* cubic Lu1 Zn1 in Pm-3m, cell parameters taken from ZrZn: r2SCAN+SOC density of states within about 0.2 eV of the Fermi level 0.693 states/eV per atom, mean Fermi velocity 4.513 10⁵ m/s
* fluorite calcium difluoride: r2SCAN meta-GGA static dielectric constant 7.2 [experiment: static permittivity = 6.85 (at audio frequency)]
* hexagonal Cu2 Si1 in P-62m: AM05 lowest optical phonon at the zone centre (negative if imaginary) 106.7 cm⁻¹
* tetragonal Ca8 Ge1 P2 Sn1 in I4/mmm, 2 GPa: PET-OMat-S (machine-learned potential) lowest optical phonon at the zone centre (negative if imaginary) 81.60 cm⁻¹
* Au2AgSn in P4/mmm: MACE-MPA-0 (machine-learned potential) (remark: without LO-TO splitting) highest zone-center phonon 141 cm-1
* Pb4CdSe2Te3 in R3m: DFT (PBEsol) volume 30.0 Å³/atom
* rhombohedral Sn1 Zn3 in R-3m: GAM (remark: doubtful: it relaxed to a cell whose proportions differ from the given one's by over 8%) formation energy 0.12 eV/atom
* tetragonal B1 Co2 Ga2 La1 in P4/mmm: HSE06 hybrid DFT bulk modulus 116 GPa
* rhombohedral cobalt metastannate in R-3: r2SCAN+rVV10 magnetic moment 0.60 μB/atom
* cubic Ba6 Se8 Zr1 in Fm-3m: DFT-LDA (remark: doubtful: it includes the strain energy of another functional's geometry) formation energy -1.90 eV/atom
* rhombohedral S2 Se2 Te3 Zn7 in R3m: PET-OMat-S (machine-learned potential) lowest optical phonon at the zone centre (negative if imaginary) 24.69 cm⁻¹, mean lattice thermal conductivity at 300 K 6.019 W/(m K), lattice thermal conductivity across the c axis at 300 K 6.297 W/(m K), lattice thermal conductivity along the c axis at 300 K 5.462 W/(m K), mean lattice thermal conductivity at 300 K with a single isotope of each element 6.164 W/(m K)
* rhombohedral Pd1 Pt2 Sb2 in R-3m, +1% strain applied along the [1-100] axis: r2SCAN meta-GGA (remark: without LO-TO splitting) highest zone-center phonon 179 cm-1
* monoclinic N1 O1 Sb1 in Cc, biaxial ε$_∥$ = +0.5%, (001) plane: DFT (PBEsol) (remark: without LO-TO splitting) highest zone-center phonon 843 cm-1
* trigonal barium silicide, +2.4% strain applied along the [0001] axis: r2SCAN meta-GGA lattice constant a 4.042 Å, lattice constant c 5.507 Å, density 4.124 g/cm³, mean distance to the nearest neighbour 2.743 Å, shortest distance from Ba to its first shell of neighbours 3.338 Å, longest distance from Ba to its first shell of neighbours 3.338 Å [experiment: BaSi2 (high-pressure form, EuGe2 type, P-3m1): density = 4.26 g/cm³; unstrained BaSi2 (P-3m1): a = 4.061, c = 5.293 Å (polycrystal, powder XRD)]
* MgPb3Se3Te in R3m, on the lattice of CdPb3Se3Te: r2SCAN meta-GGA lowest optical phonon at the zone centre (negative if imaginary) 35.00 cm⁻¹
* orthorhombic Al2 As4 B1 Ga1 in Pmm2: HSE06 hybrid DFT computed band gap 1.38 eV